First-principles data

Crystal & Space group & Case & Theory & Remark & Result & observed \\
\hline
Y$_{2}$Ir$_{2}$In & #71 & under biaxial strain of +3% in the (100) plane, other dimensions fixed & GGA-PBEsol & - & density of states within about 0.2 eV of the Fermi energy 0.716 states/eV per atom; energy relative to the unstrained structure 29.11 meV atom⁻¹; average in-plane stress (tensile positive) 6.801 GPa & - \\
NiPt & #166 & +2.25% equibiaxial strain in (10$\bar{1}$0) & r²SCAN & - & density of states within about 0.2 eV of the Fermi energy 0.586 states/eV per atom; average Fermi velocity 5.623 10⁵ m/s; spin polarisation of the electronic states near the Fermi level -37.02 %; largest atomic spin magnetic moment 1.015 Bohr magnetons; energy relative to the unstrained structure 15.22 meV atom⁻¹; average in-plane stress (tensile positive) 7.761 GPa & unstrained Ni0.5Pt0.5 (alloy, Fm-3m): ordered moment = 0.28 μB (for Ni, magnetic diffuse neutron scattering) \\
Mg3TaPd4 & P4/mmm & on the lattice of Mg3HfPd4 & r²SCAN & - & density of states within about 0.2 eV of the Fermi energy 0.642 states/eV per atom & - \\
TiMoSi$_{4}$ & #123 & - & r²SCAN+SOC & - & density of states within about 0.2 eV of the Fermi energy 0.309 states/eV per atom & - \\
Mg$_{2}$Rh$_{4}$GaSi & #123 & - & HSE & - & density of states within about 0.2 eV of the Fermi energy 0.142 states/eV per atom & - \\
WMoGe$_{4}$ & #12 & - & r²SCAN & - & density of states within about 0.2 eV of the Fermi energy 0.181 states/eV per atom & - \\
NbIrTiAl & #216 & in the NbIrCuAl lattice & GGA-PBEsol & - & density of states within about 0.2 eV of the Fermi energy 1.079 states/eV per atom; average Fermi velocity 2.530 10⁵ m/s; spin polarisation of the electronic states near the Fermi level 3.97 %; largest atomic spin magnetic moment 1.062 Bohr magnetons & - \\
Mg$_{3}$Ca & #225 & in the Mg$_{3}$La lattice & HSE & - & density of states within about 0.2 eV of the Fermi energy 0.471 states/eV per atom; average Fermi velocity 8.174 10⁵ m/s & - \\
Mo$_{2}$Zn & #164 & - & GGA-PBEsol & - & density of states within about 0.2 eV of the Fermi energy 0.388 states/eV per atom; average Fermi velocity 5.826 10⁵ m/s; Hill shear modulus 69.54 GPa; E$_{Hill}$ 188.6 GPa; elastic modulus C$_{11}$ 356.5 GPa; elastic modulus C$_{12}$ 172.8 GPa & - \\
Zr3C2 & P-3m1 & - & HSE & - & density of states within about 0.2 eV of the Fermi energy 0.433 states/eV per atom & - \\
Sc2CuIn & P4/mmm & at 1 GPa & r²SCAN-L & - & density of states within about 0.2 eV of the Fermi energy 0.763 states/eV per atom; average Fermi velocity 3.268 10⁵ m/s & - \\
Ni2AuPb & Fm-3m & - & rSCAN & - & density of states within about 0.2 eV of the Fermi energy 0.588 states/eV per atom; average Fermi velocity 5.999 10⁵ m/s & - \\
HfAu & #129 & - & LDA & - & density of states within about 0.2 eV of the Fermi energy 0.499 states/eV per atom; average Fermi velocity 5.094 10⁵ m/s & - \\
TiNiSi4 & R-3m & - & HSE & - & density of states within about 0.2 eV of the Fermi energy 0.261 states/eV per atom; Hill shear modulus 83.13 GPa; E$_{Hill}$ 209.8 GPa; elastic modulus C$_{11}$ 239.4 GPa; elastic modulus C$_{12}$ 118.0 GPa; elastic modulus C$_{13}$ 73.03 GPa & - \\
Mg$_{4}$LaY & #216 & -4.5% equibiaxial strain in (110) & r²SCAN & - & density of states within about 0.2 eV of the Fermi energy 0.859 states/eV per atom; energy relative to the unstrained structure 29.49 meV atom⁻¹; average in-plane stress (tensile positive) -4.072 GPa & - \\
ZrAu$_{4}$Ag & #12 & - & AM05 & doubtful: the cells may differ in a second way, such as a distortion that only some of them made, so their differences needn't come from the stated change & density of states within about 0.2 eV of the Fermi energy 0.471 states/eV per atom & - \\
Ag$_{5}$Al$_{3}$ & #65 & - & r²SCAN & - & density of states within about 0.2 eV of the Fermi energy 0.214 states/eV per atom & - \\
RuIr & P4/nmm & on the lattice of RuNi & PBEsol+SOC & - & density of states within about 0.2 eV of the Fermi energy 0.761 states/eV per atom; average Fermi velocity 7.009 10⁵ m/s & - \\
VWN & #74 & - & r²SCAN & - & density of states within about 0.2 eV of the Fermi energy 0.430 states/eV per atom; orientationally averaged unscreened plasma frequency 3.566 eV; ρ$_{0λ}$ averaged over transport directions 15.89 10⁻¹⁶ Ω m² & - \\
ZrV3C2N2 & Pmmm & - & HSE & - & density of states within about 0.2 eV of the Fermi energy 0.412 states/eV per atom & - \\
SrRuIrGa$_{2}$ & #119 & - & GGA-PBEsol & - & density of states within about 0.2 eV of the Fermi energy 0.644 states/eV per atom; orientationally averaged unscreened plasma frequency 3.717 eV; unscreened plasma energy in the basal plane 4.277 eV; Drude ħω_p (c-axis component) 2.207 eV; ρ$_{0λ}$ averaged over transport directions 16.38 10⁻¹⁶ Ω m²; in-plane ρ$_{0}$ × λ (⊥ c) 12.68 10⁻¹⁶ Ω m² & - \\
Ba$_{2}$MgIn$_{3}$ & #8 & at 2 gigapascals & GGA-PBEsol & - & density of states within about 0.2 eV of the Fermi energy 0.585 states/eV per atom & - \\
TaZnAl & P4/nmm & - & HSE & - & density of states within about 0.2 eV of the Fermi energy 0.352 states/eV per atom & - \\
Hg$_{4}$SSe$_{2}$Te & #123 & in the Pb$_{4}$SSe$_{2}$Te lattice & revTPSS & - & density of states within about 0.2 eV of the Fermi energy 0.717 states/eV per atom & - \\
ZrAuAl & #187 & - & LDA & - & density of states within about 0.2 eV of the Fermi energy 0.640 states/eV per atom; average Fermi velocity 3.924 10⁵ m/s & - \\
SnGeSi & #12 & - & rev-vdW-DF2 & - & density of states within about 0.2 eV of the Fermi energy 0.027 states/eV per atom & - \\
HfZrPt2Ga4 & Amm2 & at 16 GPa & LDA & - & density of states within about 0.2 eV of the Fermi energy 0.344 states/eV per atom & - \\
EuMn$_{2}$As$_{2}$ & #164 & - & HSE & not the ground state & density of states within about 0.2 eV of the Fermi energy 0.053 states/eV per atom; spin polarisation of the electronic states near the Fermi level -34.53 %; largest atomic spin magnetic moment 7.046 Bohr magnetons & - \\
FeBi$_{2}$ & #140 & - & GGA-PBEsol & - & density of states within about 0.2 eV of the Fermi energy 0.941 states/eV per atom; spin polarisation of the electronic states near the Fermi level -60.50 %; Hill shear modulus 26.46 GPa; E$_{Hill}$ 71.32 GPa; elastic modulus C$_{11}$ 117.0 GPa; elastic modulus C$_{12}$ 48.80 GPa & - \\
Zr$_{3}$Ti$_{3}$Si$_{2}$P & #189 & - & HSE & - & density of states within about 0.2 eV of the Fermi energy 0.269 states/eV per atom & - \\
Zr$_{2}$AgAl & #25 & in the Zr$_{2}$AgIn lattice & TM & - & density of states within about 0.2 eV of the Fermi energy 0.753 states/eV per atom; average Fermi velocity 3.003 10⁵ m/s & - \\
Zr3Cd3Cu2 & P-62m & - & HSEsol & - & density of states within about 0.2 eV of the Fermi energy 0.683 states/eV per atom & - \\